First-principles data

the Cu1 F6 Pt1(10-10) surface (R-3, no. 148) (slab thickness = 7.2 Å) was studied in DFT-r2SCAN, where its valence band maximum below the vacuum level equals 8.41 eV.
Within DFT-r2SCAN, Br substituting for F in K3SeO4F (I4/mcm) (1 in 4) is found to have a lattice parameter a of 7.623 Å, a c-axis lattice parameter of 11.43 Å, an average distance from the dopant site to its 6 nearest neighbors of 3.081 Å and a volume change per atom of 9.557 %.
the Hg2 Te3 Zn1(010) surface (Cc, no. 9) (slab thickness = 6.8 Å) was studied in DFT-PBEsol, where its valence band maximum below the vacuum level equals 4.95 eV.
Within DFT-PBEsol, neutral N<sub>i</sub> in Al1 B1 Ga1 N3 (Cmc2<sub>1</sub>, no. 36) (24 atoms per supercell) is found to have a net spin magnetic moment per cell of 1 μ_B and a largest atomic spin magnetic moment of 0.219 μ_B.
Within DFT-HSE06, Tl substituting for Hg (site 2 of 2) in Hg3ZnSe4 (I-42m) (1 in 12) (remark: doubtful: it includes the strain energy of another functional's geometry) is found to have a substitution energy of 0.58 eV.
Within WC, C1 Ga2 Mo2 (P6<sub>3</sub>/mmc, no. 194) is found to have a DOS near E<sub>F</sub> (about ±0.4 eV) of 0.435 states/eV per atom.
Within DFT-PBEsol, Pb<sub>In</sub> (6-fold site) in In3 Pd2 (P-3m1, no. 164) (Pb doping level: 5.56%) is found to have a DOS near E<sub>F</sub> (about ±0.4 eV) of 0.294 states/eV per atom.
Within DFT-HSE06, Zn<sub>Al</sub> (site 2 of 4) in Al5 Ga3 Sr2 (C222, no. 21) (1 of 15 replaced) is found to have a DOS near E<sub>F</sub> (about ±0.4 eV) of 0.204 states/eV per atom.
Within DFT-r2SCAN, Sr2Bi2O2Te3 (C2/m) (remark: doubtful) is found to have a m<sub>h</sub>* (harmonic average over directions) of 0.277 m_e.
Within v2-sregTM, the Ir2 Nb1(001) surface (I4<sub>1</sub>/amd, no. 141) (slab thickness = 6.0 Å) is found to have an electron work function of 4.96 eV.
Within DFT-HSE06, Ge1 Hf1 Ti1 (P4/nmm, no. 129) is found to have a DOS near E<sub>F</sub> (about ±0.4 eV) of 0.583 states/eV per atom.
Within DFT (LDA), neutral Vac<sub>Y</sub> in Al1 Y2 Zn1 (Fm-3m, no. 225) (32-atom cell, chemical potentials of the pure elements) (remark: doubtful: it includes the strain energy of another functional's geometry) is found to have a formation enthalpy of 2.82 eV.
Within OFR2, the (010) surface of Mg2Zn3S4Se (Cm) (5.9 Å film) is found to have a valence band maximum below the vacuum level of 5.95 eV.
Within evGW0@r2SCAN, BN (P-6m2) is found to have a theoretical energy band gap of 6.52 eV. Measurements on it find an optical gap of 6.04 eV (deep-UV cryogenic micro-photoluminescence of the exciton).
A (100)-oriented slab of Al8 Ru1 (≈13-Å-thick layer, film plane {110} in the underlying cubic frame, outermost Al exchanged for Co) was studied in DFT-HSE06 (remark: doubtful), where its electron work function equals 4.22 eV.
A sheet of PtSSe (Cm) (1 layer) was studied in r2SCAN+D3(BJ), where its cleavage energy equals 0.42 J m⁻².